Computed values

We ran WC on NbMoV$_2$O$_8$ (Pmmm) and found that its net spin moment is 0.3 μB/atom.

When karelianite (V$_2$O$_3$) is calculated with DFT-HSE06, the net spin moment is 0.0 μB/atom.

When Pb2SnRuO6 (P4/mmm) (pressure: 12 GPa) is calculated with DFT-r2SCAN, the net spin moment is 0.2 μB/atom.

When LiFeNbO$_4$ (Imma) (under uniaxial strain of +2.4% in the [100] direction) is calculated with DFT (LDA), the net spin moment is 0.6 μB/atom.

We ran DFT-PBEsol on Cu5Co3 (P-6m2) (at 12 GPa) and found that its net spin moment is 0.6 μB/atom.

When TaV$_3$O$_8$ (Cmmm) (biaxially strained by +1.6% in the (100) plane) is calculated with DFT-PBEsol, the net spin moment is 0.3 μB/atom.

When Fe$_5$Co$_2$Pt$_3$ (P4/mmm) (lattice fixed to that of Fe$_5$Co$_2$Ni$_3$) is calculated with DFT-PBE, the net spin moment is 1.6 μB/atom.

When Al$_2$MnAg (P4/mmm) is calculated with DFT-r2SCAN, the net spin moment is 0.7 μB/atom.

We ran DFT-PBEsol on FeAlF5 (Immm) (+2.25% uniaxial strain along [010], other dimensions held) and found that its net spin moment is 0.6 μB/atom.

When Mn$_4$SeTe$_3$ (P4mm) (biaxially strained by -1% in the (001) plane) is calculated with DFT (LDA), the net spin moment is 0.0 μB/atom.

We ran revPBE on Co3NiFe8 (Pm-3m) and found that its net spin moment is 2.3 μB/atom.

When Ni$_4$HCl (P2/m) is calculated with DFT-PBE, the net spin moment is 0.3 μB/atom.

We ran DFT (LDA) on TiVO$_4$ (I-4m2) (biaxially strained by -2% in the (110) plane) and found that its net spin moment is 0.2 μB/atom.

We ran WC on Fe$_2$Pt$_3$Ni$_3$ (Cmmm) and found that its net spin moment is 1.2 μB/atom.

In the lab, FeAlO3 (orthorhombic, Pna21) shows a saturation moment per atom of 0.08 μB (powder, approximate, spontaneous magnetization per Fe). We ran DFT-r2SCAN on FeAlO3 (R-3) and found that its net spin moment is 0.0 μB/atom.

We ran DFT-PBEsol on MnFePtNi (Pmmm) and found that its net spin moment is 1.8 μB/atom.

We ran DFT (LDA) on Ti$_2$VSnSe$_8$ (P-3m1) (lattice fixed to that of Hf$_2$VSnSe$_8$) and found that its net spin moment is 0.0 μB/atom.

We ran DFT-r2SCAN on B2 NiMn (Pm-3m) and found that its net spin moment is 2.3 μB/atom.

We ran DFT (LDA) on RbVMnO6 (Imma) (+2.25% biaxial strain in the (100) plane, other dimensions held) and found that its net spin moment is 0.1 μB/atom.

When HfZrMo$_2$O$_8$ (C222) is calculated with SCAN, the net spin moment is 0.3 μB/atom.

We ran DFT-r2SCAN on MnGa$_2$Se$_4$ (I-42m) and found that its net spin moment is 0.0 μB/atom.

As measured, unstrained Fe0.25Co0.25Ni0.25Pt0.25 (alloy, Fm-3m) has a saturation moment per atom of 1.456 μB (50 K, isothermal magnetization curve). When FeCoPtNi (Pmmm) (biaxially strained by +1.6% in the (010) plane, cell otherwise fixed) is calculated with optB88-vdW, the net spin moment is 1.4 μB/atom.

When Fe$_4$Co$_5$Ni (P4/mmm) (under uniaxial strain of +3% in the [100] direction) is calculated with revTPSS, the net spin moment is 2.1 μB/atom.

We ran DFT-PBE on Hf$_2$MoNbO$_8$ (Amm2) (remark: doubtful: the run may have ended in a false, metastable or unconverged electronic or spin state) and found that its net spin moment is 0.0 μB/atom.

When MnNiO3 (R-3) is measured, the saturation moment per atom is 0.14 μB (ilmenite, approximate, per formula unit). When ilmenite-type MnNiO$_3$ (R-3) is calculated with PBE+rVV10L+U, the net spin moment is 0.2 μB/atom.

When KGd$_3$F$_{10}$ (Fm-3m) is calculated with PBE+U, the net spin moment is 1.5 μB/atom.

When TaWCo$_6$ (P4/mmm) is calculated with DFT-PBE (remark: doubtful), the net spin moment is 0.1 μB/atom.

We ran DFT-PBEsol on hexagonal Gd$_2$O$_3$ (P-3m1) (under uniaxial strain of -3% in the [1-100] direction) and found that its net spin moment is 2.8 μB/atom.

We ran WC on RuCo$_5$ (Amm2) and found that its net spin moment is 1.1 μB/atom.

Measurements on MnB2 (P6/mmm) find a saturation moment per atom of 0.0633 μB (AlB2 type). When MnB2 (P6/mmm) is calculated with DFT-PBEsol, the net spin moment is 0.0 μB/atom.

We ran DFT-r2SCAN on Lu$_2$CrFeO$_6$ (P2$_1$/c) and found that its net spin moment is 0.2 μB/atom.

We ran DFT-PBEsol on Mn$_3$Cu$_3$Sn$_2$ (P-6m2) and found that its net spin moment is 1.0 μB/atom.